Calculated properties

With DFT (PBEsol), we obtain for Te2SeSO8 (space group #8) a lowest optical phonon at the zone centre (negative if imaginary) of -60.93 cm⁻¹, a mean electronic relative permittivity of 4.757 and a long-wavelength refractive index (mean over directions) of 2.181.
Calculations on Ga$_{2}$SbTe$_{4}$ (space group I4/m) with DFT (PBEsol) yield a density of states within about 0.2 eV of the Fermi level of 0.676 states/eV per atom, a shear modulus (Hill average) of 13.02 GPa, a Young's modulus (Hill average) of 32.66 GPa, an elastic constant C11 of 43.74 GPa, an elastic constant C12 of 7.29 GPa and an elastic constant C13 of 9.58 GPa.
With PBE0, we obtain for Pb$_{7}$S$_{5}$SeTe (space group R3m) a theoretical band gap of 1.4 eV.
Calculations on NbTiSi$_{4}$ (niobium titanium silicide) (space group C2/m) with SG4 yield a formation energy of -0.6 eV/atom.
With r2SCAN meta-GGA, we obtain for Ba$_{2}$GeSe$_{4}$ (space group Ama2) (biaxially strained by -1.6% in the (001) plane) a volume of 32 Å³/atom. In experiments on unstrained Ba2GeSe4 (P21/m), the volume is 30.72 Å³/atom (diffraction).
Calculations on ScZrGe4 (space group F-43m) with r2SCAN-L yield a density of states within about 0.2 eV of the Fermi level of 0.893 states/eV per atom.
Calculations on MgZn2CdTe4 (space group Pm) with r2SCAN meta-GGA yield a mean electronic relative permittivity of 7.003 and a long-wavelength refractive index (mean over directions) of 2.646.
Calculations on CsAu$_{2}$Cl$_{2}$I (space group P2$_{1}$/m) with HSE06 hybrid DFT (remark: without LO-TO splitting) yield a highest zone-center phonon frequency of 218 cm-1.
With vdW-DF-cx, we obtain for FeS (space group P4/nmm) a density of states within about 0.4 eV of the Fermi level of 0.695 states/eV per atom.
Calculations on Ag5In (space group P-62m) with HSE06 hybrid DFT yield a volume of 18 Å³/atom.
Calculations on HgCd$_{4}$SSe$_{4}$ (space group R3m) with Stillinger-Weber (force field) yield a lowest optical phonon at the zone centre (negative if imaginary) of 36.13 cm⁻¹.
Calculations on Mo2SiGe (space group Cmmm) with OFR2 yield a volume of 15 Å³/atom.
With r2SCAN meta-GGA, we obtain for YWN3 (space group R3c) (-3% uniaxial strain along [11-20]) a volume of 12 Å³/atom.
With DFT (PBEsol), we obtain for Ta2TiV2N5 (space group P3m1) (remark: without LO-TO splitting) a highest zone-center phonon frequency of 657 cm-1.
Calculations on BaLu$_{2}$O$_{4}$ (barium lutetium oxide) (space group Fd$\bar{3}$m) with HSE06 hybrid DFT yield a mean electron effective mass of 0.40 m_e.
Calculations on PdNi$_{2}$AgIn$_{2}$ intermetallic (space group Cmmm) with MACE-MPA-0 (machine-learned potential) yield a volume of 18 Å³/atom.
With vdW-DF2, we obtain for CdZn$_{3}$Se$_{3}$Te (space group R3m) (remark: doubtful: the gap is so narrow that the bands may be inverted) a mean electron effective mass of 0.03 m_e.
With r2SCAN+rVV10+SOC, we obtain for Nb$_{2}$S (niobium sulfide) (space group P4/nmm) a theoretical band gap of 0.0 eV.
Calculations on NaTlS$_{2}$ (sodium thallium sulfide) (space group P$\bar{6}$m2) with HSE06 hybrid DFT yield a theoretical band gap of 1.8 eV.
With vdW-DF2, we obtain for Fe$_{2}$NiSi (iron nickel silicide) (space group Imm2) a net magnetic moment of 1.2 μB/atom. Experimentally, Fe2NiSi (inverse Heusler, Hg2CuTi type, F-43m) has a saturation moment per atom of 1.025 μB (SQUID magnetometry).
With HSEsol, we obtain for Sc$_{3}$ZnAl$_{2}$ intermetallic (space group P4/mmm) (biaxially strained by -1.5% in the (110) plane) a density of states within about 0.2 eV of the Fermi level of 0.389 states/eV per atom, an energy relative to the unstrained cell of 5.696 meV/atom and a mean in-plane stress, positive in tension of -3.332 GPa.
Calculations on Heusler CrFe$_{2}$Ga (space group Fm$\bar{3}$m) with AM05 yield a density of states within about 0.2 eV of the Fermi level of 1.131 states/eV per atom, a mean Fermi velocity of 1.179 10⁵ m/s, a spin polarisation near the Fermi level of 78.60 % and a largest spin moment on one atom of 1.157 μB.
With optB88-vdW, we obtain for MgYRh$_{4}$ intermetallic (space group F$\bar{4}$3m) (remark: doubtful: it includes the strain energy of another functional's geometry) a formation energy of -0.6 eV/atom.
Calculations on RuGe$_{2}$ (ruthenium germanide) (space group C2/m) (-0.5% strain applied along the [100] axis) with r2SCAN+rVV10 yield a density of states within about 0.2 eV of the Fermi level of 0.187 states/eV per atom, an energy relative to the unstrained cell of 0.388 meV/atom and a uniaxial stress, positive in tension of -1.559 GPa.